{"compound": "F4 Li1 O1 Ta1", "space_group": "P4/n", "method": "r2SCAN+rVV10", "bulk modulus B [GPa]": 36}
{"compound": "Ac2 Co1 In1 O6", "space_group": "Fm-3m", "system": "no spin", "method": "r2SCAN+U", "bulk modulus B [GPa]": 184}
{"compound": "Eu1 Nb4 S5", "space_group": "P-6m2", "method": "r²SCAN", "bulk modulus B [GPa]": 134}
{"compound": "Lu2In3", "space_group": "P4/m", "method": "r²SCAN", "bulk modulus B [GPa]": 64}
{"compound": "NaOH", "space_group": "Pnma", "method": "GGA-PBE", "bulk modulus B [GPa]": 20}
{"compound": "Bi2 I1 O4 Tl1", "space_group": "P4/mmm", "method": "r2SCAN+rVV10", "bulk modulus B [GPa]": 74}
{"compound": "Ba1 La2 O10 U2", "space_group": "R-3m", "method": "r²SCAN", "bulk modulus B [GPa]": 151}
{"compound": "A15 Cr3Ge", "method": "GGA-PBE", "bulk modulus B [GPa]": 231}
{"compound": "Mn2 Ti1", "space_group": "Fd-3m", "method": "GGA-PBE", "bulk modulus B [GPa]": 198}
{"compound": "natisite-type Na2TiGeO5", "method": "r²SCAN", "bulk modulus B [GPa]": 94}
{"compound": "CsHgCl3", "space_group": "P3121", "method": "r2SCAN+rVV10", "bulk modulus B [GPa]": 17}
{"compound": "Eu1 Li1 Sc1 Te3", "space_group": "Cmcm", "method": "r2SCAN+rVV10", "bulk modulus B [GPa]": 43}
{"compound": "potassium dicyanamide (KC2N3)", "space_group": "R3", "method": "r²SCAN", "bulk modulus B [GPa]": 60}
{"compound": "C2 Mo2 V1", "space_group": "Pbcn", "method": "r²SCAN", "bulk modulus B [GPa]": 279}
{"compound": "Al1 Gd2 Ge2", "space_group": "P4/mbm", "method": "r²SCAN", "bulk modulus B [GPa]": 81}
{"compound": "Hf3 Ni2 Si4 V1", "space_group": "Cm", "method": "r²SCAN", "bulk modulus B [GPa]": 161}
{"compound": "Mn2 Na1 P2", "space_group": "I4/mmm", "method": "r²SCAN", "bulk modulus B [GPa]": 35}
{"compound": "Cu1 La1 P2 Ru1", "space_group": "P4/nmm", "system": "no spin", "method": "r²SCAN", "bulk modulus B [GPa]": 109}
{"compound": "Cu2 Ir1 Ru1 Zn4", "space_group": "Amm2", "method": "r²SCAN", "bulk modulus B [GPa]": 173}
{"compound": "La1 Sb1 Te1", "space_group": "P4/nmm", "method": "r²SCAN", "bulk modulus B [GPa]": 57}
{"compound": "B6 N4 O4 Pb1", "space_group": "C2", "method": "r²SCAN", "bulk modulus B [GPa]": 86}
{"compound": "Cd1 Cu2 Zr1", "space_group": "Fm-3m", "method": "r²SCAN", "bulk modulus B [GPa]": 127}
{"compound": "Au1 Br2 La2 N1", "space_group": "Ibam", "method": "r²SCAN", "bulk modulus B [GPa]": 41}
{"compound": "Ir1 Li4 Os1", "space_group": "P6_3/mmc", "method": "r²SCAN", "bulk modulus B [GPa]": 83}
{"compound": "thallium bismuth selenide (TlBiSe2)", "space_group": "R-3m", "method": "r2SCAN+rVV10", "bulk modulus B [GPa]": 43, "measured": "bulk modulus = 35.1 GPa (powder, equation of state under pressure)"}
{"compound": "indium antimonide-I", "method": "r2SCAN+rVV10", "bulk modulus B [GPa]": 46, "measured": "bulk modulus = 47 GPa (zincblende)"}
{"compound": "SrCuInS3", "space_group": "Cmcm", "method": "r2SCAN+rVV10", "bulk modulus B [GPa]": 64}
{"compound": "barium zinc oxysulfide (BaZnOS)", "space_group": "Cmcm", "method": "r2SCAN+rVV10", "bulk modulus B [GPa]": 71}
{"compound": "Cu1 Sn1 Ti1", "space_group": "P6_3/mmc", "method": "r²SCAN", "bulk modulus B [GPa]": 119}
{"compound": "corundum-type indium oxide", "space_group": "R-3c", "method": "GGA-PBE", "bulk modulus B [GPa]": 150, "measured": "bulk modulus = 215.1 GPa (hexagonal)"}
{"compound": "AlAsO3", "space_group": "R-3", "method": "r2SCAN+rVV10", "bulk modulus B [GPa]": 57}
{"compound": "Au2 Ni3 Ti1", "space_group": "R3m", "method": "r²SCAN", "bulk modulus B [GPa]": 184}